MnFe₂Si (Fm3̄m), under biaxial strain of +3% in the (001) plane
functional: PBEsol
magnetic moment per atom: 0.75 Bohr magnetons per atom
expt.: unstrained MnFe2Si (Fm-3m): saturation moment per atom 0.4625 μB (2 K, spontaneous magnetization)

Pt7Ni (Fm-3m)
functional: PBEsol+SOC
magnetic moment per atom: 0.16 Bohr magnetons per atom

H₄MnO₂F₂ (C2/m)
functional: PBEsol+SOC
magnetic moment per atom: 0.56 Bohr magnetons per atom

Ba₂RuNbO₆ (P4/mmm), P4/mmm ordering, 33% unlike pairs
functional: HSE06
magnetic moment per atom: 0.11 Bohr magnetons per atom

FeCo₂Pt (P4/mmm)
functional: r2SCAN-L
magnetic moment per atom: 1.65 Bohr magnetons per atom

RbCaVI2Cl4 (C2), spins alternating (010) planes
functional: HSE06
magnetic moment per atom: 0.00 Bohr magnetons per atom

MnPt2Al (Cmmm)
functional: r2SCAN
remark: not the ground state
magnetic moment per atom: 1.11 Bohr magnetons per atom

LaCrCl₂F₄ (I4/mmm), AFM stacking of FM (001) layers
functional: PBE0
magnetic moment per atom: 0.00 Bohr magnetons per atom

FeCo₂Ge₄ (C2/m), under biaxial strain of +2.4% in the (001) plane
functional: PBEsol
magnetic moment per atom: 0.14 Bohr magnetons per atom

FePd₄Zn (P4/mmm), shear strain of +1.2% between the [110] and [001] directions
functional: PBEsol
remark: not the ground state
magnetic moment per atom: 0.00 Bohr magnetons per atom

Hf3Co2V2Si5 (Pmm2)
functional: r2SCAN
magnetic moment per atom: 0.39 Bohr magnetons per atom

Ru₃CoCu₆Al₂ (Cm), +3% [010] uniaxial strain
functional: HSE06
magnetic moment per atom: 0.32 Bohr magnetons per atom

W₂CoPtNi₂ (P4mm)
functional: PBEsol
magnetic moment per atom: 0.19 Bohr magnetons per atom

Gd₃SbO₃ (C2/m), at a pressure of 10 GPa
functional: HSE06
remark: not the ground state
magnetic moment per atom: 3.00 Bohr magnetons per atom

Sc3FeO6 (R-3)
functional: HSE03
remark: not the ground state
magnetic moment per atom: 0.50 Bohr magnetons per atom

Mg₂NiGaO₆ (R3)
functional: vdW-DF2
magnetic moment per atom: 0.10 Bohr magnetons per atom

CrAl (Fd-3m), -1.5% biaxial strain in the (110) plane
functional: rMS-RPBEl
magnetic moment per atom: 0.00 Bohr magnetons per atom

Mn2Al3Ga3 (C222), +1.2% biaxial strain in the (001) plane
functional: PBEsol
magnetic moment per atom: 0.47 Bohr magnetons per atom

Y2Co6Al3B (P-6m2), -3% uniaxial strain along [0001], other dimensions held
functional: PBEsol
remark: doubtful
magnetic moment per atom: 0.00 Bohr magnetons per atom

MnCo4Pt (P2/m), +1.5% uniaxial strain along [100]
functional: r2SCAN
magnetic moment per atom: 1.87 Bohr magnetons per atom

Ag₂FeCuP₂O₈ (P4̄)
functional: OFR2
magnetic moment per atom: 0.36 Bohr magnetons per atom

UOsGa₅ (P4/mmm), under biaxial strain of +3% in the (100) plane
functional: HSE06
magnetic moment per atom: 0.00 Bohr magnetons per atom

Ce₂Pt₄ZnSn₃ (P4̄m2), under biaxial strain of -2.25% in the (110) plane
functional: r2SCAN
remark: doubtful: the cells may be in different spin or electronic states, so their differences needn't come from the stated change
magnetic moment per atom: 0.21 Bohr magnetons per atom

CrBr₂ (Cmc2₁)
functional: r2SCAN
remark: not the ground state
magnetic moment per atom: 1.33 Bohr magnetons per atom

Fe₂As₂N₃Br₃ (P1), at the lattice parameters of Fe₂P₂N₃Br₃
functional: rVV10
magnetic moment per atom: 0.00 Bohr magnetons per atom

H₂VO₃ (C2/c), AFM stacking of FM (001) layers
functional: r2SCAN+D3(BJ)
magnetic moment per atom: 0.00 Bohr magnetons per atom

Mn₄Hg₂SeTe₅ (Cm), at the lattice parameters of Cd₄Hg₂SeTe₅
functional: PBEsol
magnetic moment per atom: 1.66 Bohr magnetons per atom

Fe2Ir4Au3 (C2/m)
functional: HISS
magnetic moment per atom: 1.22 Bohr magnetons per atom

FePd7 (Fm-3m), +2.25% biaxial strain in the (110) plane
functional: TM
magnetic moment per atom: 0.69 Bohr magnetons per atom

PtPdFe₃ (I4mm)
functional: PBEsol
magnetic moment per atom: 1.72 Bohr magnetons per atom

CrRh₄ (I4/m), under biaxial strain of -3% in the (001) plane
functional: rSCAN
magnetic moment per atom: 0.35 Bohr magnetons per atom

C26H12Br4FeO2S12 (C2/c), -1% biaxial strain in the (001) plane
functional: r2SCAN+D3(BJ)
magnetic moment per atom: 0.09 Bohr magnetons per atom